Computed values

orthorhombic NiVZrSi₃ (space group Amm2, orthorhombic)
functional: r2SCAN
remark: without LO-TO splitting
highest-frequency Γ mode without LO–TO splitting: 407 cm^-1

orthorhombic Al₂B₃N₅ (space group Imm2, orthorhombic)
functional: PBEsol
remark: without LO-TO splitting
highest-frequency Γ mode without LO–TO splitting: 1039 cm^-1

LaAu3B (space group Pm-3m)
functional: PET-OMAD-S (machine-learned potential)
remark: without LO-TO splitting
highest-frequency Γ mode without LO–TO splitting: 276 cm^-1

Zr2SnSe3Te3 (space group P3m1)
functional: LDA
remark: without LO-TO splitting
highest-frequency Γ mode without LO–TO splitting: 241 cm^-1

rhombohedral In₅NP₂As₂ (space group R3m, rhombohedral)
functional: r2SCAN
remark: without LO-TO splitting
highest-frequency Γ mode without LO–TO splitting: 509 cm^-1

KYF4 (space group P4/mmm)
functional: PBEsol
remark: without LO-TO splitting
highest-frequency Γ mode without LO–TO splitting: 410 cm^-1

orthorhombic In₂Rh (space group Cmc2₁, orthorhombic), uniaxial [001] strain of +1.5%
functional: MACE-MPA-0 (machine-learned potential)
remark: without LO-TO splitting
highest-frequency Γ mode without LO–TO splitting: 192 cm^-1

HfWS2Te2 (space group P3m1)
functional: r2SCAN+rVV10
remark: without LO-TO splitting
highest-frequency Γ mode without LO–TO splitting: 367 cm^-1

tetragonal PbRh₄La₄Si₃ (space group I4mm, tetragonal)
functional: HSE06
remark: without LO-TO splitting
highest-frequency Γ mode without LO–TO splitting: 347 cm^-1

rhombohedral NbTe₂ (space group R3m, rhombohedral)
functional: rVV10
remark: without LO-TO splitting
highest-frequency Γ mode without LO–TO splitting: 224 cm^-1
experimental value: NbTe2 (monoclinic distorted 1T, C2/m): highest zone-centre phonon 254.1 cm⁻¹ (Raman spectroscopy)

orthorhombic CuCa₂O₃ (space group Immm, orthorhombic), +2% (100) biaxial strain, out-of-plane dimension fixed
functional: r2SCAN
remark: without LO-TO splitting
highest-frequency Γ mode without LO–TO splitting: 589 cm^-1
experimental value: unstrained CuCa2O3 (Immm): highest zone-centre phonon 670 cm⁻¹ (powder, FTIR transmission)

Nb2GaC MAX phase (space group P63/mmc), +0.8% biaxial strain in the (10-10) plane
functional: CHGNet 0.3.0 (machine-learned potential)
remark: without LO-TO splitting
highest-frequency Γ mode without LO–TO splitting: 351 cm^-1